Simulation summary

r2SCAN gives Ru3OsGeSi3 in P21 a net magnetic moment of 0.00 μB per atom.
r2SCAN predicts that CsY₃F₁₀ in Fm3̄m, #225 has a hole self-trapping energy of 1.88 eV and a depth of the self-trapped hole's level of 4.57 eV.
r2SCAN gives WSi2 in C2/c a volume of 13.4 Å³ per atom. Experimentally, WSi2 (I4/mmm) has a volume of 13.48 Å³/atom (diffraction).
r²SCAN+D4 predicts that the (001) surface of Te3S2O15 in P-1 has an ionization potential of 9.72 eV.
r²SCAN+rVV10 predicts that the (011) surface of K4SiSe2S2 in P21212 has an ionization potential of 3.64 eV.
r²SCAN+rVV10 gives LiYC₃Te₂ in P2₁/m, #11 a mean surface energy of the equilibrium shape of 0.38 J/m², a share of the equilibrium shape on its main form of face of 79 %, a flatness of the equilibrium shape of 7.91, an elongation of the equilibrium shape of 1.02 and a sphericity of the equilibrium shape of 0.48.
the study of doping limits (r²SCAN, against HSE06's band edges) predicts that β-Zr₂N₂S has a p-type doping limit above the valence-band top of 0.10 eV and a n-type doping limit below the conduction-band bottom of -1.38 eV.
HSE06 gives InIr₃Te₂S₃ in P2₁2₁2₁, #19 a calculated least direct gap of 0.92 eV.
r2SCAN predicts that Al4GeO8 in P21/c has a volume of 8.7 Å³ per atom.
r²SCAN+rVV10 gives Mg₂Sn₃Se₇S in P2₁3, #198 a formation energy of -0.74 eV per atom.
HSE06 gives LiGaSe₂ in P3m1, #156 a calculated least direct gap of 0.99 eV. When LiGaSe2 (Pna21) is measured, the band gap is 3.34 eV (single crystal, 298 K).
r²SCAN+U predicts that Tb₃NiAlO₇ in P6₃, #173 has a density of 7.72 g/cm³ and an energy above competing phases of 61 meV/atom.
HSE06 gives PtMo₂O₈ in P3̄, #147 a net magnetic moment of 0.00 μB per atom.
r²SCAN+U predicts that V₃O₇ in Pbca, #61 has a shear modulus of 37 GPa and a Young's modulus of 92 GPa.
r²SCAN+rVV10 predicts that the (105) surface of Mg₂PdTe₂ in I4̄2d, #122 has a surface energy of 0.70 J/m².
r²SCAN+rVV10 predicts that KCa₂Y₂Mg₂Co₆Si₆ in I4/mmm, #139 has a formation energy of -0.53 eV per atom.